* Ti2Ag in I4/mmm, #139: DFT-r2SCAN formation energy from the elements -0.04 eV/atom; vs measured: formation enthalpy = -6.901 kJ/mol (powder, direct synthesis calorimetry)
* CaYAlO4 in I4mm: DFT-r2SCAN hydrostatic charge constant (dh) 0.7 pC/N, minimum principal piezoelectric strain coefficient for a field along the polar axis -2.1 pC/N, max. piezoelectric shear coefficient d_shear 5.9 pC/N, maximum thickness-shear electromechanical coupling coefficient k² 1.9 %
* α-gallia in R-3c, #167: DFT-r2SCAN high-frequency dielectric constant ε∞ 3.99; vs measured: electronic permittivity = 3.69 (α, corundum)
* Ba3MoO6 in Fm-3m, #225: BEEF-vdW net magnetic moment μ 0.00 μB per atom
* TlFeO2 in I-42d, #122: DFT-r2SCAN V/N 16.4 Å³/atom
* TaAu2 in P6/mmm, #191: DFT-r2SCAN net magnetic moment μ 0.00 μB per atom
* Na2BaO2 in P-3m1: r2SCAN+rVV10 computed band-gap energy 3.37 eV
* Sr4N2Te in C2/m, #12: r2SCAN with independent particles and r2SCAN's gap, where absorption reaches 1 per μm (remark: by direct transitions alone, 0.67 eV above the indirect gap) threshold energy hν for an absorption coefficient of 1 per micron 1.05 eV
* HfPI in Pmmn, #59: HSE06+D3 computed Eg (direct) 0.89 eV, density 6.89 g/cm³, E_compound − E_competing phases 182 meV/atom
* Rb2ThO3 in C2/m, #12, temperature: 300: DFT-r2SCAN largest principal value of the r2SCAN BTE lattice thermal conductivity tensor at 300 K 1.83 W/mK, 300 K lattice thermal conductivity (LTC) in the lowest-κ direction from r2SCAN Boltzmann transport calculations 1.01 W/mK, ratio of κL in the most conductive direction to that in the least conductive at 300 K (Boltzmann transport, r²SCAN) 1.82, lattice contribution to the thermal conductivity at 300 K (directional average, single isotope per element, r2SCAN + BTE) 1.41 W/mK, r2SCAN average phonon linewidth-to-frequency ratio at 300 K 3.8 %, proportion of the phonon thermal conductivity due to interband tunnelling at 300 K in r2SCAN 18 %
* hexagonal magnesium diboride: phonons alone in r2SCAN, at 300 K electron mean free path λ at 300 K (r2SCAN) 18.4 nm
* YTiSi in P4/nmm, #129: r2SCAN+rVV10 density 4.45 g/cm³, E_compound − E_competing phases -32 meV/atom, cohesive energy 5.45 eV/atom